When CoMn2O4 in Imma is calculated with r²SCAN+U+rVV10, the volume is 11 Å³ per atom. When HfTa2IrGe in P4/nmm is calculated with DFT (PBE), the net magnetic moment is 0.0 μB per atom. We ran r²SCAN+rVV10 on YbTe in F-43m, #216 and found that its volume is 43 Å³ per atom. Measurements on YbTe (Fm-3m) find a volume of 32.25 Å³/atom (diffraction). We ran r²SCAN+U on Mn2V3O8 in Cm and found that its formation energy is -2.3 eV per atom. We ran r²SCAN+rVV10 on antifluorite Rb2Te in Fm-3m and found that its volume is 51 Å³ per atom. We ran HSE06 hybrid DFT on CsLaNb2O7 in P4/mmm, #123 and found that its calculated band gap is 3.1 eV. We ran r2SCAN meta-GGA on Mg2Mo3O8 in P3m1, #156 and found that its volume is 11 Å³ per atom. As measured, Mg2Mo3O8 (P63mc) has a volume of 10.93 Å³/atom (293 K, diffraction). We ran r²SCAN+U on Ni2O3 in R-3c, #167 and found that its volume is 9 Å³ per atom.